Computed values

* Na2In2Se3S in C2: DFT-r2SCAN Eg (r2SCAN, no SOC) 2.06 eV; vs measured: NaInS0.5Se1.5 (alloy, R-3m): band gap = 2.48 eV (optical reflectance)
* monoclinic LaPb₂RbBr₈ in P2/m: DFT-r2SCAN Eg (r2SCAN, no SOC) 3.37 eV
* tetragonal sodium orthothiostannate in P4̄2₁c: DFT-r2SCAN Eg (r2SCAN, no SOC) 2.64 eV; vs measured: Na4SnS4 (tetragonal, second modification): band gap = 3.25 eV
* orthorhombic ZnAg₂SeBr₂ in Cmc2₁: DFT-r2SCAN Eg (r2SCAN, no SOC) 1.57 eV
* beta-salt of tartar in C2/c: DFT-r2SCAN Eg (r2SCAN, no SOC) 4.61 eV
* orthorhombic Pb₃O₅ in Cmce: DFT-r2SCAN Eg (r2SCAN, no SOC) 1.29 eV
* Ag2CrO4 in I-42m: DFT-r2SCAN Eg (r2SCAN, no SOC) 1.18 eV; vs measured: Ag2CrO4 (Pnma): band gap = 1.8 eV
* BaSrMo2O8 in I-4m2: DFT-r2SCAN Eg (r2SCAN, no SOC) 4.35 eV; vs measured: BaSrMo2O8 (alloy, I41/a): band gap = 4.71 eV (nanostructure, UV-visible absorption)
* Sr3Mg2Cu2Sb4 in P-3m1: DFT-r2SCAN Eg (r2SCAN, no SOC) 0.48 eV
* Sb2OTe2 in C2/m: DFT-r2SCAN Eg (r2SCAN, no SOC) 0.21 eV
* monoclinic Re₂AgNaO₈ in C2/m: DFT-r2SCAN Eg (r2SCAN, no SOC) 2.81 eV
* monoclinic C₅H₇N₅O₂S in P2₁/c: DFT-r2SCAN Eg (r2SCAN, no SOC) 3.15 eV
* tetragonal AcLiOBr₂ in P4/nmm: DFT-r2SCAN Eg (r2SCAN, no SOC) 4.65 eV
* triclinic C₄H₁₁N₉O₈ in P1̄: DFT-r2SCAN Eg (r2SCAN, no SOC) 2.26 eV
* AsO2 in P21/m: DFT-r2SCAN Eg (r2SCAN, no SOC) 4.04 eV
* triclinic C₁₄H₂₁NO₂S in P1: DFT-r2SCAN Eg (r2SCAN, no SOC) 4.16 eV